First-principles data

* As1 Y1 (P6_3/mmc, No. 194): DFT (r2SCAN) shear modulus 55 GPa, Young's modulus 135 GPa
* Nb2 O5 (P2_1/c, No. 14): DFT (r2SCAN) shear modulus 64 GPa, Young's modulus 166 GPa [experimental value: Nb2 O5 (P2/m): shear modulus 58.5 GPa (polycrystal, 295 K, sonic resonance); Nb2 O5 (phase not stated): Young's modulus 180 GPa (298 K)]
* Sr4Be6AlSi (P-6m2): r2SCAN+rVV10 shear modulus 24 GPa, Young's modulus 61 GPa
* S1 Sc2 Se1 (R3m, No. 160): DFT (PBEsol) shear modulus 63 GPa, Young's modulus 157 GPa
* Zn2WMo2O8 (Cmc21): DFT (r2SCAN) shear modulus 75 GPa, Young's modulus 198 GPa
* Ti4 Zr5 (P6/mmm, No. 191): DFT (r2SCAN) shear modulus 47 GPa, Young's modulus 121 GPa
* Zn2Ni2PdPtO8 (P2221): r2SCAN+U shear modulus 62 GPa, Young's modulus 167 GPa
* Mg2 Sn1 Te4 (I-4, No. 82): r2SCAN+rVV10 shear modulus 14 GPa, Young's modulus 35 GPa
* Fe1 K1 S2 (C2/c, No. 15): DFT (r2SCAN) shear modulus 15 GPa, Young's modulus 38 GPa
* Sc2HfS5 (C2/m): r2SCAN+rVV10 shear modulus 35 GPa, Young's modulus 87 GPa
* Ru1 Sc6 Se2 (P-62m, No. 189): DFT (PBEsol) shear modulus 42 GPa, Young's modulus 107 GPa
* As6 Cs2 Si3 Sn1 (C2/c, No. 15): DFT (r2SCAN) shear modulus 18 GPa, Young's modulus 47 GPa
* Ge2 Nd1 Zn2 (I4/mmm, No. 139): DFT (r2SCAN) shear modulus 15 GPa, Young's modulus 43 GPa
* O5 Pd1 Zn4 (P4_2/mmc, No. 131): DFT (r2SCAN) shear modulus 37 GPa, Young's modulus 103 GPa
* Pb2Re2O9 (P-1): DFT (r2SCAN) shear modulus 8 GPa, Young's modulus 20 GPa
* B6 Hf1 Ti2 (P6/mmm, No. 191): r2SCAN+rVV10 shear modulus 263 GPa, Young's modulus 591 GPa